{"formula": "double perovskite Sr2AlTaO6", "sg": "Fm-3m", "case": "at 8 GPa", "xc": "DFT-HSE06", "volume [Å³/atom]": 11}
{"formula": "AgLa2Ni", "sg": "R3m", "xc": "PET-OMat-S (machine-learned potential)", "volume [Å³/atom]": 28}
{"formula": "F6NbV", "sg": "I4/mmm", "case": "(001) in-plane biaxial strain of +3%", "xc": "MACE-MPA-0 (machine-learned potential)", "volume [Å³/atom]": 18}
{"formula": "Ca5NbO6", "sg": "C2/m", "xc": "AM05", "volume [Å³/atom]": 13}
{"formula": "WVSe2Te2", "sg": "P3m1", "xc": "rVV10", "volume [Å³/atom]": 24}
{"formula": "AlGa3InSb5", "sg": "R3m", "xc": "r²SCAN+SOC", "volume [Å³/atom]": 30}
{"formula": "tetragonal SiS2", "sg": "I-42d", "case": "+1.5% uniaxial strain along [110]", "xc": "DFT-PBEsol", "volume [Å³/atom]": 22, "observed": "unstrained SiS2 (I-42d): volume = 21.34 Å³/atom (diffraction)"}
{"formula": "CdO6SeSn", "sg": "P312", "xc": "DFT-PBEsol", "volume [Å³/atom]": 12}
{"formula": "CdPb6STe6", "sg": "R3m", "xc": "DFT-HSE06", "volume [Å³/atom]": 32}
{"formula": "O6SrTa2", "sg": "C2/m", "xc": "DFT-HSE06", "volume [Å³/atom]": 15, "observed": "O6SrTa2 (Pnma): volume = 13.12 Å³/atom (diffraction)"}
{"formula": "Bi4O7", "sg": "P-1", "case": "(001) in-plane biaxial strain of -1%", "xc": "MACE-MPA-0 (machine-learned potential)", "volume [Å³/atom]": 16, "observed": "unstrained Bi4O7 (P-1): volume = 15.47 Å³/atom (diffraction)"}
{"formula": "Pd6CuAg2Zn3", "sg": "P-1", "xc": "DFT-r2SCAN", "volume [Å³/atom]": 15}
{"formula": "Ag2AuSn2", "sg": "P3m1", "case": "pressurized to 3 GPa", "xc": "PET-OMat-S (machine-learned potential)", "volume [Å³/atom]": 22}
{"formula": "BrClLi2", "sg": "P-4m2", "xc": "DFT-r2SCAN", "volume [Å³/atom]": 23}
{"formula": "Cs3La2S6Sc", "sg": "Cm", "xc": "DFT-r2SCAN", "volume [Å³/atom]": 31}
{"formula": "BaCa3Te4", "sg": "Cmmm", "xc": "SevenNet-l3i5+D3(BJ) (machine-learned potential)", "volume [Å³/atom]": 34}
{"formula": "CaTe4Zn3", "sg": "P-4m2", "xc": "DFT-r2SCAN", "volume [Å³/atom]": 32}
{"formula": "N2TaV", "sg": "P321", "xc": "HSEsol+SOC", "volume [Å³/atom]": 10}
{"formula": "AsSSi", "sg": "P-1", "case": "uniaxially strained by +2.4% along [100]", "xc": "HSE06+D3", "volume [Å³/atom]": 24}
{"formula": "AlIn5P6", "sg": "P-31m", "xc": "DFT-HSE06", "volume [Å³/atom]": 20}
{"formula": "Ge2MoSi2V", "sg": "Cm", "xc": "PET-OMat-S (machine-learned potential)", "volume [Å³/atom]": 14}
{"formula": "CaCl4CsRb", "sg": "I4mm", "case": "(001) in-plane biaxial strain of +2.4%", "xc": "DFT-PBEsol", "volume [Å³/atom]": 35}
{"formula": "Pb4S3Se", "sg": "C2/m", "xc": "DFT-PBEsol", "volume [Å³/atom]": 26}
{"formula": "CoCuPd8", "sg": "Cmmm", "xc": "DFT-HSE06", "volume [Å³/atom]": 14}
{"formula": "VSTe", "sg": "P-6m2", "xc": "HSE06+D3(BJ)", "volume [Å³/atom]": 20}
{"formula": "α-Sn", "sg": "Fd-3m", "xc": "revTPSS", "volume [Å³/atom]": 35, "observed": "volume = 34.19 Å³/atom (diffraction)"}
{"formula": "CuGaSiSe4", "sg": "I-4", "xc": "DFT-PBEsol", "volume [Å³/atom]": 23}
{"formula": "Ba2HfO6Zr", "sg": "Fm-3m", "case": "(001) in-plane biaxial strain of -2%", "xc": "MACE-MPA-0+D3(BJ) (machine-learned potential)", "volume [Å³/atom]": 14}
{"formula": "AgInSr", "sg": "Imm2", "xc": "HSE12s", "volume [Å³/atom]": 28}
{"formula": "PSe2Y3", "sg": "C2/m", "xc": "DFT-PBEsol", "volume [Å³/atom]": 23}
{"formula": "rhombohedral Ba2BiO6Ta", "case": "(10-10) in-plane biaxial strain of -1%", "xc": "PET-OMat-S (machine-learned potential)", "volume [Å³/atom]": 16}
{"formula": "AlNiRuTa", "sg": "F-43m", "xc": "DFT-PBEsol", "volume [Å³/atom]": 14}